Computed values

[PBEsol] YTi4Cu3O12 (space group Im-3) (remark: doubtful: the average over energy may be far from the value at the Fermi level itself, and can even change the other way): spin polarisation near the Fermi level = -65.71 %
[SCAN] Pb2GeSn (space group P-4m2): density of states within about 0.2 eV of the Fermi level = 0.192 states/eV per atom, mean Fermi velocity = 6.943 10⁵ m/s
[PBE+U] hexagonal Cs3VF8 (space group P63mc, no. 186): formation energy = -2.96 eV/atom
[PBE0@PBE] monoclinic zirconium chloride (space group P2/c, no. 13), -4.5% uniaxial deformation along [010]: calculated band gap = 5.77 eV
[PBE+D3(BJ)] trigonal TaWS2Se2 (space group P3m1, no. 156): volume = 19.3 Å³/atom
[PBEsol] tetragonal CsRbSn2Br6 (space group P4/mmm, no. 123), biaxially strained by +2% in the (100) plane: calculated band gap = 0.53 eV
[PBE] tetragonal Pb2SSe (space group P4/mmm, no. 123) (remark: doubtful: the gap is so narrow that the bands may be crossed or inverted): calculated band gap = 0.10 eV [experimental value: PbS0.5Se0.5 (alloy, Fm-3m): band gap 0.33 eV (300 K)]
[PET-MAD-S 1.6 (machine-learned potential)] rhombohedral HfZr3N4 (space group R-3m, no. 166) (remark: without LO-TO splitting): highest zone-center phonon = 494 cm-1
[r²SCAN] tetragonal BST 50/50 (space group P4/mmm, no. 123) (remark: doubtful: it includes the strain energy of another functional's geometry): formation energy = -3.45 eV/atom
[PBEsol] Ge2S3Se, nanosheet, using the Sn2S3Se cell parameters (remark: doubtful): electron affinity = 5.96 eV
[PBE] trigonal InGaAl2N4 (space group P3m1, no. 156), biaxially strained by +1% in the (0001) plane: electron effective mass = 0.18 m_e
[PBEsol] rhombohedral TaSi4C5 (space group R3m, no. 160): density = 5.300 g/cm³, mean distance to the nearest neighbour = 1.912 Å, lattice constant a = 3.122 Å, lattice constant c = 39.36 Å, mean distance from the Ta site to its 4 nearest neighbours = 2.063 Å
[PET-OMat-S (machine-learned potential)] Mo10Ge3Si3 (space group Fmm2): lowest optical phonon at the zone centre (negative if imaginary) = 104.2 cm⁻¹
[LDA] trigonal Ge2Ga2Te5 (space group P-3m1, no. 164) (remark: doubtful): density of states within about 0.2 eV of the Fermi level = 0.383 states/eV per atom
[PBE] CoPtNi (space group P3m1) (remark: doubtful: it includes the strain energy of another functional's geometry): formation energy = 0.02 eV/atom
[PBE] monoclinic In5AlN4P2 (space group Cm, no. 8), +3.6% [100] uniaxial strain, lateral dimensions fixed: mean distance to the nearest neighbour = 2.193 Å, shortest distance from Al to its first shell of neighbours = 1.902 Å, longest distance from Al to its first shell of neighbours = 2.058 Å
[PBEsol] CuSiO3 (space group Imm2): formation energy = -1.76 eV/atom
[PET-MAD-S 1.6 (machine-learned potential)] monoclinic C5Si7 (space group Cm, no. 8): bulk modulus = 159 GPa
[PET-OMat-S (machine-learned potential)] orthorhombic TiTa (space group Cmmm, no. 65) (remark: without LO-TO splitting): highest zone-center phonon = 166 cm-1
[HSE06] Nd2NiO4 (space group Fmmm), at 10 GPa: largest spin moment on one atom = 2.864 μB [experimental value: Nd2NiO4 (P42/ncm): ordered moment 3.2 μB (for Nd, at 1.5 K, by neutron diffraction, on a polycrystal)]
[PBE] hexagonal boron monoarsenide (space group P63/mmc, no. 194) (remark: doubtful: it includes the strain energy of another functional's geometry): formation energy = 0.38 eV/atom
[PBE+D3(BJ)] tetragonal KLaSn2O6 (space group P4/mmm, no. 123), -1.5% uniaxial deformation along [001]: electron effective mass = 0.20 m_e
[TASK] orthorhombic manganese monosulfide (space group Cmc21, no. 36): largest spin moment on one atom = 4.268 μB [experimental value: MnS (α, Fm-3m): ordered moment 5 μB (for Mn, 4.2 K)]
[PBE+D3(BJ)] trigonal TiSn2S4Se2 (space group P-3m1, no. 164), biaxially strained by -0.8% in the (0001) plane: lattice constant a = 3.608 Å, lattice constant c = 17.51 Å, density = 4.807 g/cm³, mean distance to the nearest neighbour = 2.557 Å, shortest distance from Sn to its first shell of neighbours = 2.569 Å, longest distance from Sn to its first shell of neighbours = 2.668 Å